Computed values

We ran r2SCAN+rVV10 on γ''-NbNi3 [I4/mmm] (-1% uniaxial strain along [001]) and found that its calculated energy band gap is 0.00 eV.
When Hf3TaC2N2 [P4/mmm] is calculated with DFT (LDA), the mean density of states in a window of roughly ±0.2 eV centred on EF is 0.281 states/eV per atom.
When Zr3N4 [R-3m] (-1.6% biaxial strain in the (0001) plane) is calculated with DFT-PBEsol, the atomic volume is 11.8 Å3/atom. In the lab, unstrained Zr3N4 (I-43d) shows a volume of 10.94 Å³/atom (diffraction).
When CsKRbBiF6 [R3] is calculated with rMS-RPBEl (remark: doubtful: the cell and its end members may not have kept one structure), the CsRb2BiF6–CsK2BiF6 mixing energy (R3 endmembers as reference) is -4.437 meV per atom.
When Cd3Zn4S7 [R3m] is calculated with DFT-PBEsol, the atomic volume is 21.5 Å3/atom.
We ran DFT-r2SCAN on RbGeH3 [R3m] (in the CsGeH3 lattice) and found that its lowest zone-center optical phonon frequency (negative if imaginary) is 30.71 cm⁻¹.
We ran SevenNet-l3i5 (machine-learned potential) on L12 TiPd3 ((001)-plane biaxial strain: +1%) and found that its lowest zone-center optical phonon frequency (negative if imaginary) is 33.27 cm⁻¹.
When Y4Rh3Pd [P4/mmm] is calculated with DFT-PBEsol, the c33 is 157.4 GPa, the c44 is 39.51 GPa, the ν (Hill average) is 0.360, the aggregate compressional wave velocity VP is 4.477 km s⁻¹, the transverse sound velocity vt of the polycrystalline aggregate is 2.092 km s⁻¹ and the elastic-constant Debye temperature TD is 259.6 K.
When In3GaAlSb5 [Cm] (at 4 GPa) is calculated with PET-OMat-S (machine-learned potential), the atomic volume is 31.1 Å3/atom.
When NiAl2 [P-3m1] is calculated with r2SCAN+rVV10, the (ρλ)_ab is 10.14 10⁻¹⁶ Ω m² and the ρλ along the c-axis is 9.028 10⁻¹⁶ Ω m².
When YPd4CuGa2 [P4/mmm] is calculated with PET-OMAD-S (machine-learned potential), the c44 is 41.58 GPa, the ν (Hill average) is 0.430, the aggregate compressional wave velocity VP is 4.099 km s⁻¹, the transverse sound velocity vt of the polycrystalline aggregate is 1.438 km s⁻¹ and the elastic-constant Debye temperature TD is 195.8 K.
When Zn2Sn2P3Sb [C2] is calculated with DFT-PBEsol, the bulk elastic modulus is 65 GPa.